GeF4 (I-43m): calculated and measured properties

Lattice constant a: calculated: HSE06+D3 5.476 Å | lab: 5.485 Å (diffraction)
Volume: calculated: PBEsol+D3(BJ) 15.01 Å³/atom; vdW-DF-cx 16.92 Å³/atom; optB86b-vdW 16.24 Å³/atom; PBEsol+D3 15.8 Å³/atom; PET-OMat-S+D3(BJ) (machine-learned potential) 16.61 Å³/atom; rev-vdW-DF2 16.58 Å³/atom; r2SCAN+D4 15.07 Å³/atom; rVV10 15.4 Å³/atom; vdW-DF3-opt1 15.1 Å³/atom; r2SCAN+D3(BJ) 15.12 Å³/atom; PET-OMAD-S+D3(BJ) (machine-learned potential) 15.79 Å³/atom; r²SCAN 15.65 Å³/atom; DFT-LDA 13.46 Å³/atom; MACE-MPA-0+D3(BJ) (machine-learned potential) 17.5 Å³/atom | lab: 16.50 Å³/atom (diffraction)
Density: calculated: HSE06+D3 3.006 g/cm³; r²SCAN 3.15 g/cm³; r2SCAN+D4 3.28 g/cm³; rev-vdW-DF2 2.97 g/cm³; r2SCAN+rVV10 3.37 g/cm³; optB86b-vdW 3.04 g/cm³ | lab: 3.148 g/cm³ (solid)